DFT results

zinc blende InP
functional: rVV10
longitudinal speed of sound: 4.65 km/s
transverse speed of sound: 2.55 km/s
Debye temperature: 281 K
lab value: longitudinal speed of sound = 5.13 km/s (zincblende, 300 K), transverse speed of sound = 3.103 km/s (zincblende, 300 K, one of two shear modes), Debye temperature = 321 K (zincblende, 300 K)

LiSrAlF6 in P-31c
functional: BEEF-vdW
isotropic shear modulus: 29.4 GPa
isotropic Young's modulus: 75.5 GPa
isotropic Poisson's ratio: 0.282
elastic constant C11: 96.4 GPa
elastic constant C12: 34.9 GPa
elastic constant C13: 40.7 GPa
lab value: Young's modulus = 109 GPa (trigonal, 300 K)

PrFe4P12 in Im-3
functional: BLYP
isotropic shear modulus: 103 GPa
isotropic Young's modulus: 244 GPa
isotropic Poisson's ratio: 0.178
elastic constant C11: 266 GPa
elastic constant C12: 56.3 GPa
elastic constant C13: 56.3 GPa

α-CoI2 in P-3m1
functional: r2SCAN0
remark: in its own antiferromagnetic order
net moment: 0.00 μB per atom

1T-FeI2
functional: BLYP
remark: it relaxed far from the starting structure
volume: 57.3 Å³ per atom

LiBaB9O15 in R-3c
functional: DFT-LDA
volume: 11.0 Å³ per atom
lab value: volume = 11.37 Å³/atom (293 K, diffraction)

Sr2Bi2O5 in Pnma, r2SCAN-optimized structure
functional: CAM-B3LYP
calculated band gap: 5.99 eV

BN in F-43m
functional: BEEF-vdW
lattice constant a: 3.627 Å
lab value: a = 3.616 Å (cubic, 300 K)

alpha-WB
functional: PBE0
lattice constant a: 3.122 Å
lattice constant c: 16.863 Å
lab value: a = 3.115, c = 16.93 Å (α, MoB type)

α-BiB3O6, r2SCAN-optimized structure
functional: r2SCAN with independent particles and G0W0's gap, at 589 nm
refractive index: 1.77
birefringence: 0.109
lab value: refractive index = 1.919 (single crystal, greatest principal value)

antifluorite Mg2Ge in Fm-3m
functional: optB86b-vdW
isotropic shear modulus: 44.5 GPa
isotropic Young's modulus: 104 GPa
isotropic Poisson's ratio: 0.168
elastic constant C11: 113 GPa
elastic constant C12: 22.1 GPa
elastic constant C13: 22.1 GPa
lab value: shear modulus = 46.8 GPa (Voigt average from measured stiffnesses), C11 = 117.9 GPa (sound velocities), C12 = 23 GPa (sound velocities)

Gd4GaSbS9 in Aea2
functional: GGA-PBEsol
energy of formation: -1.61 eV per atom

hexagonal WC in P-6m2
functional: revTPSS
bulk modulus: 406 GPa
lab value: bulk modulus = 383 GPa (ceramic, hot-pressed, 2.8 wt% W2C, about 1% porosity)

L21 Ni2MnGa
functional: r2SCAN+rVV10
net moment: 1.18 μB per atom
lab value: saturation moment per atom = 1.05 μB

Ba2HgS5 in Pnma
functional: r2SCAN+rVV10
energy of formation: -1.38 eV per atom

spessartine (Mn3Al2Si3O12)
functional: rVV10
volume: 10.1 Å³ per atom
lab value: volume = 9.79 Å³/atom (261 K, diffraction)

monoclinic NaSbS2 in C2/c
functional: r2SCAN+rVV10
volume: 23.6 Å³ per atom
lab value: NaSbS2 (P-1): volume = 23.95 Å³/atom (diffraction)

Ca2CuO3 in Immm
functional: r2SCAN+U
isotropic shear modulus: 70.9 GPa
isotropic Young's modulus: 179 GPa
isotropic Poisson's ratio: 0.261
elastic constant C11: 193 GPa
elastic constant C12: 38.0 GPa
elastic constant C13: 47.7 GPa

Ba5(BO3)3F in Pnma
functional: r2SCAN+rVV10
volume: 15.9 Å³ per atom
lab value: volume = 16.12 Å³/atom (293 K, diffraction)

cubic ZnTe
functional: GGA-PBEsol
highest phonon at Γ with LO-TO splitting: 204 cm⁻¹
LO phonon at Γ: 204 cm⁻¹
lab value: zone-centre LO phonon = 25.5 meV (300 K)

W18O49 in P2/m
functional: BEEF-vdW
volume: 13.6 Å³ per atom
lab value: volume = 13.16 Å³/atom (diffraction)

otavite (CdCO3) in R-3c
functional: DFT-LDA
isotropic shear modulus: 38.0 GPa
isotropic Young's modulus: 103 GPa
isotropic Poisson's ratio: 0.355
elastic constant C11: 216 GPa
elastic constant C12: 117 GPa
elastic constant C13: 92.9 GPa

Cu2MnAl Heusler alloy in Fm-3m
functional: revPBE+D3
lattice constant a: 5.809 Å
lab value: a = 5.949 Å (L21, 298 K)

cubic perovskite BaZrO3
functional: r2SCAN0
isotropic shear modulus: 107 GPa
isotropic Young's modulus: 267 GPa
isotropic Poisson's ratio: 0.244
elastic constant C11: 338 GPa
elastic constant C12: 91.4 GPa
elastic constant C13: 91.4 GPa
lab value: shear modulus = 97.2 GPa (polycrystal, 96% dense, 298 K), Young's modulus = 243 GPa, Poisson's ratio = 0.237 (polycrystal, 96% dense, 298 K)

Tl3CuNb2Se12 in P21/c
functional: HSE
remark: it relaxed far from the starting structure
calculated band gap: 1.80 eV

tetragonal CsPb2Br5 in I4/mcm
functional: GGA-PBEsol
energy of formation: -1.15 eV per atom

wolframite-type NiWO4
functional: revPBE
remark: in its own antiferromagnetic order
net moment: 0.00 μB per atom

millerite (NiS) in R3m
functional: PBE0
energy of formation: -0.58 eV per atom
lab value: formation enthalpy = -82 kJ/mol, or -0.425 eV/atom (millerite, 298.15 K)

Ca2Mg5Si8O22(OH)2 in C2/m
functional: GGA-PBE
lattice constant a: 10.009 Å
lattice constant b: 18.238 Å
lattice constant c: 5.342 Å
cell angle β: 104.30 degrees

CdSiP2 chalcopyrite
functional: r²SCAN
calculated band gap: 1.61 eV
lab value: band gap = 2.2 eV

Sr2ZnSn2OS6 in P-421m, on the r2SCAN structure
functional: G0W0 from r2SCAN
calculated band gap: 3.81 eV
lab value: band gap = 3.52 eV (tetragonal)

layered perovskite Sr2RuO4
functional: BLYP
volume: 14.4 Å³ per atom
lab value: volume = 13.75 Å³/atom (diffraction)